crystal	symmetry	case	observed	functional	remark	result
Cd8S4Te3Se	P3m1	-	-	Stillinger-Weber (force field)	-	volume 28.4 Å³/atom
InVCSn	P3m1	at 1.5 GPa	-	DFT-PBE	-	lattice constant a 3.431 Å; lattice constant c 7.637 Å; density 6.325 g/cm³; mean distance to the nearest neighbour 2.150 Å; shortest distance from Sn to its first shell of neighbours 2.867 Å; longest distance from Sn to its first shell of neighbours 2.872 Å
CuPt-ordered InGaP2	R3m	-	-	DFT-PBEsol	-	lattice constant a 3.998 Å; lattice constant c 19.68 Å; density 4.507 g/cm³; mean distance to the nearest neighbour 2.402 Å; shortest distance from In to its first shell of neighbours 2.494 Å; longest distance from In to its first shell of neighbours 2.542 Å
europium monoxide (EuO)	R3m	-	EuO (Fm-3m): volume = 17.01 Å³/atom (diffraction)	DFT-PBEsol	not the ground state	volume 19.5 Å³/atom
NaAlGe	F-43m	-	-	DFT (LDA)	-	Poisson's ratio (Hill average) 0.216; longitudinal speed of sound in a polycrystal 5.514 km/s; transverse speed of sound in a polycrystal 3.320 km/s; elastic Debye temperature 400.7 K
ZrAgSi2	P4/nmm	-	-	PET-OMat-S (machine-learned potential)	-	volume 17.1 Å³/atom
FeCu2	Fm-3m	-	-	PET-OMat-S (machine-learned potential)	-	volume 14.4 Å³/atom
CoCu	P-6m2	+2% uniaxial strain along [11-20]	-	DFT-PBEsol	-	density of states within about 0.2 eV of the Fermi level 1.047 states/eV per atom; mean Fermi velocity 3.058 10⁵ m/s; spin polarisation near the Fermi level -65.96 %; largest spin moment on one atom 1.572 μB; energy relative to the unstrained cell 2.737 meV/atom
ZnSiP2	P3m1	-	ZnSiP2 (I-42d): formation enthalpy = -123.9 kJ/mol, or -0.321 eV/atom	PET-OMat-S (machine-learned potential)	-	formation energy -0.20 eV/atom
TaCoAl2	I4/mmm	-	-	PET-OMat-S (machine-learned potential)	not the ground state	bulk modulus 139 GPa
TaRu2Al	P4/mmm	-	-	vdW-DF-C09	-	density of states within about 0.2 eV of the Fermi level 0.230 states/eV per atom; mean Fermi velocity 4.695 10⁵ m/s
HfWN2	P-6m2	under an applied pressure of 4 GPa	-	SevenNet-0 (machine-learned potential)	-	volume 10.2 Å³/atom
BST50 (BaSrTi2O6)	Pm	-	-	DFT-PBE	-	volume 12.9 Å³/atom
CoPdNi2	I-4m2	-	-	DFT-PBEsol	-	volume 11.5 Å³/atom
cubic boron antimonide	-	-	-	DFT-PBE	-	volume 18.5 Å³/atom
Ga4Te3S	P3m1	-2% biaxial strain parallel to (0001)	-	GW (G0W0@PBE)	-	theoretical band gap 0.98 eV